{"formula": "K2MnCl4Br2", "sg": "I4/mmm", "xc": "PET-OMat-S (machine-learned potential)", "mean atomic volume [Å3/atom]": 29}
{"formula": "ZnIn2Se4", "sg": "P-42m", "xc": "r2SCAN", "mean atomic volume [Å3/atom]": 27, "experimental value": "ZnIn2Se4 (I-4): volume 26.60 Å³/atom (diffraction)"}
{"formula": "B₂Al₄P₅As", "sg": "P3m1", "case": "(0001) in-plane biaxial strain of -0.75%", "xc": "CHGNet 0.3.0 (machine-learned potential)", "mean atomic volume [Å3/atom]": 17}
{"formula": "Cu₃AgIn", "sg": "Cm", "case": "at 10 GPa", "xc": "r2SCAN", "mean atomic volume [Å3/atom]": 14}